* Mg-Gd-Li compound Mg2GdLi (I4/mmm), with the lattice vectors of Mg2GdAg: r2SCAN near-Fermi-level density of states (DOS, window half-width ≈ 0.4 eV) 0.536 states/eV per atom, maximum site-projected spin moment 7.641 Bohr magnetons
* Na2ZnSnSe4 (I-42m), at 4 GPa: revTPSS computed lowest direct bandgap 1.659 eV
* CoCu8 (I4/mmm): r2SCAN E_f 0.05 eV per atom
* hexagonal ZnTe (P63mc): WC effective mass of electrons 0.08 m₀; vs measured: ZnTe (F-43m): electron mass 0.13 m_e
* ZnLuAlSe4 (zinc lutetium aluminum selenide) (I-4): PBEsol computed energy gap 2.31 eV
* W2SnS6 (tungsten tin sulfide) (P3m1), -3% (0001) biaxial strain: LDA near-Fermi-level density of states (DOS, window half-width ≈ 0.2 eV) 0.146 states/eV per atom
* Ti2SnP (titanium tin phosphide) (P63/mmc): SCAN V/N 17.8 Å3/atom
* UAs2 (uranium arsenide) (Pnma), +3.6% (100) biaxial strain: PBEsol net spin moment 0.67 μ_B/atom